Calculated properties

With GFN1-xTB (tight binding), we obtain for ordered Al0.25In0.75N [#8] (-2.25% biaxial strain in the (010) plane) an energy relative to the unstrained cell of 6.970 meV/atom and a mean in-plane stress, positive in tension of -3.118 GPa. Calculations on MnS [#225] with DFT-PBEsol (remark: not the ground state; doubtful) yield an energy of formation of -0.47 eV/atom. In experiments on MnS (amorphous), the formation enthalpy is -213.8 kJ/mol (298.15 K, precipitated, pink). Calculations on a 2D form of FeVSe2Te2 (on the lattice of FeVS2Te2) with MS2 (remark: doubtful) yield a work function of 4.28 eV. Calculations on YTaFe4 [P-6m2] (no spin) with DFT-r2SCAN yield a density of states within about 0.4 eV of the Fermi level of 1.520 states/eV per atom. With DFT-PBE, we obtain for a 2D form of CrSBr a hole mass (harmonic mean over directions) of 0.395 m_e and a largest spin moment on one atom of 3.086 μB. Calculations on Zr5Nb [#47] with DFT (LDA) yield a density of states within about 0.2 eV of the Fermi level of 1.357 states/eV per atom. With DFT (LDA), we obtain for CoIn3 [P42/mnm] an energy of formation of -0.11 eV/atom. With DFT-PBE, we obtain for hexagonal ZnTe [#186] a volume of 29.3 Å³/atom. In experiments on ZnTe (P63mc), the volume is 27.59 Å³/atom (diffraction). Calculations on 1T-TiSe2 (-2.4% biaxial strain in the (0001) plane) with DFT (LDA) yield a volume of 19.5 Å³/atom. Experimentally, unstrained TiSe2 (P-3m1) has a volume of 21.80 Å³/atom (diffraction). Calculations on 33R-SiC with DFT-PBEsol yield a lattice constant a of 3.080 Å, a lattice constant c of 83.14 Å, a density of 3.216 g/cm³, a mean distance to the nearest neighbour of 1.886 Å and a shortest distance from Si to another atom of 1.885 Å. In the lab, it shows a = 3.073, c = 82.94 Å (33R). In the lab, SiC (6H, P63mc) shows a density of 3.217 g/cm³ (X-ray). With WC, we obtain for MnFePtNi [#47] a density of states within about 0.2 eV of the Fermi level of 1.136 states/eV per atom, a spin polarisation near the Fermi level of -33.83 % and a largest spin moment on one atom of 3.272 μB. With SevenNet-0 (machine-learned potential), we obtain for ordered Ga0.5Al0.5P [#160] an energy of formation of -0.54 eV/atom. With DFT-PBEsol, we obtain for NbMo2N3 [#187] (+0.5% biaxial strain in the (10-10) plane) a volume of 10.1 Å³/atom. Calculations on anatase TiO2 [I41/amd] (+4.5% shear strain between [110] and [001]) with DFT-PBEsol (remark: doubtful: the differences between the cells may be largely numerical noise or rounding) yield a lowest optical phonon at the zone centre (negative if imaginary) of 139.4 cm⁻¹. Calculations on AgCu2Sn [P-6m2] (+1.6% biaxial strain in the (0001) plane, other dimensions held) with PET-OMAD-S (machine-learned potential) yield an energy relative to the unstrained cell of 5.157 meV/atom and a mean in-plane stress, positive in tension of 2.876 GPa. Calculations on Cs2AuInI6 [#123] with LDA (VWN) yield a density of states within about 0.2 eV of the Fermi level of 0.122 states/eV per atom. Calculations on AgCuAl [#156] (+2.25% shear strain between [1-100] and [11-20]) with CHGNet 0.3.0 (machine-learned potential) yield an energy relative to the unstrained cell of 0.597 meV/atom and a shear stress of 0.542 GPa. With DFT-PBEsol, we obtain for AlGaZnO4 [#74] a volume of 9.9 Å³/atom. With DFT-PBEsol, we obtain for Pd a density of states within about 0.2 eV of the Fermi level of 2.133 states/eV per atom, a mean Fermi velocity of 2.985 10⁵ m/s, a shear modulus (Hill average) of 53.30 GPa, a Young's modulus (Hill average) of 147.2 GPa, an elastic constant C11 of 246.8 GPa and an elastic constant C12 of 186.2 GPa. In experiments on it, the shear modulus is 48.3 GPa, the Young's modulus is 113 GPa (291 K), the C11 is 234.1 GPa (0 K, adiabatic) and the C12 is 176.1 GPa (0 K, low-temperature limit). Calculations on a 2D form of SnSe with DFT-PBE yield a calculated smallest direct gap of 0.690 eV. Calculations on CsLuScCAs [#105] with DFT-PBE yield a calculated band gap of 0.54 eV. Calculations on LiPdAl2 [Fm-3m] with DFT (LDA) yield a volume of 13.5 Å³/atom. Measurements on LiPdAl2 (Fm-3m) find a volume of 13.81 Å³/atom (diffraction). With rev-vdW-DF2, we obtain for hexagonal BN (at 1.5 GPa) a change in volume of -3.662 %. With RPBE, we obtain for Cs2S [P63/mmc] a calculated band gap of 2.00 eV.